## GaSc$_{3}$Y$_{4}$N$_{8}$ (P2/m, no. 10)
PET-OMat-S (machine-learned potential) results
bulk elastic modulus: 164 GPa

## PdNi$_{2}$TaTi$_{2}$Ge$_{3}$ (Amm2, no. 38)
vdW-DF results
volume: 15.4 Å³/atom

## AgCo$_{2}$Ir (P4/mmm, no. 123)
PET-OMat-S (machine-learned potential) results
bulk elastic modulus: 175 GPa

## NbBiCa$_{2}$O$_{6}$ (I4/m, no. 87)
DFT-PBEsol results
volume: 13.9 Å³/atom

## CdS (P6$_{3}$/mmc, no. 194), +3% biaxial strain in the (11-20) plane
DFT-PBE results
calculated lowest direct band-gap energy E$_{dir}$: 0.297 eV
measured: unstrained CdS (wurtzite, P63mc): band gap 2.42 eV (at Γ)

## SnGe$_{5}$ (I$\bar{4}$m2, no. 119)
DFT-PBE results
remark: doubtful: it includes the strain energy of another functional's geometry
E$_{form}$: 0.04 eV atom⁻¹

## SiC3 (P-4m2), +4.5% biaxial strain in the (001) plane
DFT (LDA) results
calculated energy band gap: 1.43 eV

## Sr2GaVN4 (P4mm)
DFT-PBE results
DOS near E$_{F}$ (about ±0.2 eV): 0.088 states/eV per atom

## Co$_{4}$GdMg (F$\bar{4}$3m, no. 216)
PET-OMat-S (machine-learned potential) results
remark: not the ground state
wavenumber of the lowest-lying optical phonon at the Brillouin zone centre (negative if imaginary): 107.1 cm-1

## thortveitite-type V$_{2}$Zn$_{2}$O$_{7}$
DFT-PBE results
density ρ: 3.986 g/cm^3
avg. NN distance r$_{NN}$: 1.770 Å
unit cell dimension a: 7.057 Å
b: 8.467 Å
lattice parameter c: 5.082 Å
angle β between the conventional lattice vectors a and c: 109.0 degrees

## NbV3Si4 (Pmmm)
PET-OMat-S (machine-learned potential) results
Hill-averaged shear modulus G$_{H}$: 66.40 GPa
VRH-averaged elastic modulus E: 175.9 GPa
Poisson's ratio ν$_{H}$ in the Hill approximation: 0.325
speed of sound (longitudinal, polycrystalline): 6.880 km s⁻¹
v$_{t}$ (polycrystal): 3.506 km s⁻¹
Debye temperature derived from elastic moduli: 488.1 K

## TaAlO$_{4}$ (Cmc2$_{1}$, no. 36), at 10 GPa
DFT (r2SCAN) results
volume: 11.2 Å³/atom
measured: TaAlO4 (C2/m) at ambient pressure: volume 11.73 Å³/atom (diffraction)